DFT results

## W₂ZrS₅Te (space group P3m1, No. 156)
LDA results
V/N: 19.3 A^3/atom

## Ca₂MnO₃ (space group Immm, No. 71)
PET-OMat-S (machine-learned potential) results
V/N: 13.2 A^3/atom

## InAl₅As₄P₂ (space group P3m1, No. 156)
r²SCAN results
V/N: 22.9 A^3/atom

## cubic perovskite BaMoO₃ (space group Pm-3m, No. 221)
HSE12 results
V/N: 12.9 A^3/atom

## Na₂TlCl₅ (space group I4mm, No. 107)
r²SCAN results
remark: doubtful: two programs disagree under PBEsol
V/N: 39.7 A^3/atom

## Ti₄NiAg (space group P4/mmm, No. 123), +2% isotropic strain within the (110) plane
r²SCAN results
V/N: 16.0 A^3/atom

## Ti2NbVSi4 (space group Pmmm), -1.5% biaxial strain in the (010) plane
r²SCAN results
V/N: 14.2 A^3/atom

## Mg₂Ni (space group Fm-3m, No. 225)
r²SCAN results
V/N: 18.8 A^3/atom
measured: Mg2Ni (P6222): volume 17.17 Å³/atom (diffraction)

## LaPdAl (space group Pnma, No. 62)
GGA-PBEsol results
V/N: 21.2 A^3/atom

## In₃Ga₂SbAs₄ (space group Cm, No. 8)
r²SCAN results
V/N: 27.3 A^3/atom

## In₂Al₅P₆As (space group R3m, No. 160)
HSE results
V/N: 22.2 A^3/atom

## Hg₃Zn₃Se₄Te₂ (space group P3m1, No. 156)
SOGGA results
V/N: 27.0 A^3/atom

## Hf₅MoIr₄ (space group P4/mmm, No. 123)
vdW-DF-cx results
V/N: 17.3 A^3/atom

## full-Heusler MnCo₂Sb
SevenNet-0 (machine-learned potential) results
V/N: 13.6 A^3/atom

## RhAgNiAl₅ (space group P3m1, No. 156), P = 4 GPa
GGA-PBEsol results
V/N: 14.6 A^3/atom

## Ag₆PNbS₈ (space group P-4m2, No. 115)
SevenNet-l3i5 (machine-learned potential) results
V/N: 30.6 A^3/atom

## Ti₂Cu₃ (space group P4/nmm, No. 129)
PET-OMat-S (machine-learned potential) results
V/N: 13.8 A^3/atom
measured: volume 13.67 Å³/atom (diffraction)

## Rb₂TiWN₄ (space group I-4, No. 82), +1% isotropic strain within the (001) plane
HISS+SOC results
V/N: 18.5 A^3/atom

## cubic CaSiO3 perovskite (space group Pm-3m), -4.5% uniaxial strain along [001]
r²SCAN results
V/N: 9.0 A^3/atom
measured: unstrained CaSiO3 (P-1): volume 13.26 Å³/atom (diffraction)

## Ti₃Cu₂In₃ (space group P-62m, No. 189)
rVV10 results
V/N: 17.8 A^3/atom

## ordered inverse spinel Mg₂TiO₄
rigid-ion Morse (force field) results
V/N: 11.0 A^3/atom

## LiInGeS₄ (space group I-4, No. 82)
GGA-PBEsol results
V/N: 23.3 A^3/atom

## MoW₂Se₃Te₃ (space group P3m1, No. 156)
LDA results
V/N: 22.1 A^3/atom

## alpha-tetrathiafulvalene (C₆H₄S₄) (space group P2₁/c, No. 14), P = 0.5 GPa
r2SCAN+rVV10 results
V/N: 13.0 A^3/atom
measured: C6H4S4 (P21/c) at ambient pressure: volume 13.85 Å³/atom (98 K, diffraction)

## CaZn₇O₁₂ (space group Im-3, No. 204)
PET-OMat-S (machine-learned potential) results
V/N: 11.0 A^3/atom

## BaSrLiRuO6 (space group F-43m)
MACE-MPA-0 (machine-learned potential) results
V/N: 13.1 A^3/atom

## In₂Ga₂SSe₃ (space group Pm, No. 6), -3.6% isotropic strain within the (001) plane
rev-vdW-DF2 results
V/N: 25.2 A^3/atom

## NaIn₄I₅ (space group R-3m, No. 166), +3.6% isotropic strain within the (0001) plane
HSE results
V/N: 42.8 A^3/atom

## In₃Lu₄Ga (space group P4/mmm, No. 123)
OFR2 results
V/N: 23.1 A^3/atom

## ZrICl (space group P1, No. 1), ordered Cm structure
r2SCAN+D3(BJ) results
V/N: 28.6 A^3/atom

## InLiO₂ (space group P6₃/mmc, No. 194)
GGA-PBEsol results
V/N: 13.4 A^3/atom

## Au₂InBi (space group P4/mmm, No. 123)
r²SCAN results
V/N: 24.4 A^3/atom